Simulation summary

Cd2OS (P3m1) (at 2 GPa) was studied in DFT (PBEsol), where its calculated band gap equals 0.00 eV.
Measurements on InBiO3 (Pna21) find a volume of 13.99 Å³/atom (diffraction). InBiO3 (Cm) was studied in hybrid DFT (HSE06), where its volume equals 16.4 Å³ per atom.
AlGa2AgGd (I-4m2) was studied in PBEsol+SOC, where its net moment equals 1.40 μB per atom.
SnZrCa2N4 (P2/m) (at 2 GPa) was studied in DFT (PBEsol), where its calculated band gap equals 0.98 eV.